the RPA on the volume (on PBEsol's orbitals) run on ferroelectric NaNO₂ finished: volume in the random-phase approximation = 13.07 Å³ per atom; vs experiment: volume = 13.83 Å³/atom (diffraction)
r2SCAN+rVV10 run on K₂MoCl₆ [I4/mmm, tetragonal] finished: calculated Eg = 0.20 eV
r²SCAN run on Lu₂Pt₃Sn₃ [P6₃/mcm, hexagonal] finished: formation energy = -0.88 eV per atom
PBE run on TmIrPtB [P3₂12, trigonal] finished: bulk modulus = 177 GPa